Calculations on NiFeB$_2$ (No. 31) with MACE-MPA-0 (machine-learned potential) yield a volume of 8 Å³/atom. With MACE-MPA-0 (machine-learned potential), we obtain for palladium (No. 225) a volume of 16 Å³/atom. In experiments on it, the volume is 14.71 Å³/atom (diffraction). With PBEsol, we obtain for tantalum diantimonide (No. 12) a volume of 22 Å³/atom. With revPBE, we obtain for AlGaP2 (P-4m2) (4 + 4 superlattice) a volume of 21 Å³/atom. With PBE, we obtain for Hg$_2$TeSe (No. 156) (1 + 1 superlattice) a volume of 34 Å³/atom. Calculations on CsCl-type MoTa (1 + 1 superlattice) with PBE yield a volume of 17 Å³/atom. Calculations on SnTiLaNaO$_6$ (No. 123) (2 + 2 superlattice) with PBEsol yield a volume of 12 Å³/atom. With MACE-MPA-0 (machine-learned potential), we obtain for Zn$_2$AgAuMg$_2$ (No. 187) a volume of 18 Å³/atom. Calculations on AlSc$_2$BP$_4$ (No. 6) with PET-OMAD-S (machine-learned potential) yield a volume of 19 Å³/atom. With PET-OMAD-S+D3(BJ) (machine-learned potential), we obtain for PbZrO3 (P4mm) a volume of 14 Å³/atom. In experiments on PbZrO3 (Pbam), the volume is 14.25 Å³/atom (300 K, diffraction). Calculations on ZnCdSeS (No. 115) (4 + 4 superlattice) with PBE yield a volume of 25 Å³/atom. Calculations on WMoGe$_2$Si$_2$ (No. 65) (1 + 1 superlattice) with PBE yield a volume of 15 Å³/atom. Calculations on zinc blende gallium phosphide (No. 216) with LDA yield a volume of 20 Å³/atom. Experimentally, GaP (F-43m) has a volume of 20.24 Å³/atom (diffraction). Calculations on 4H-silver (No. 194) with PBEsol yield a volume of 17 Å³/atom. Measurements on it find a volume of 18.04 Å³/atom (diffraction). Calculations on HfSeS (P-3m1) (2 + 2 superlattice) with PBE+D3(BJ) yield a volume of 23 Å³/atom. With PBEsol, we obtain for NiPdSiGe (No. 4) (2 + 2 superlattice) a volume of 14 Å³/atom.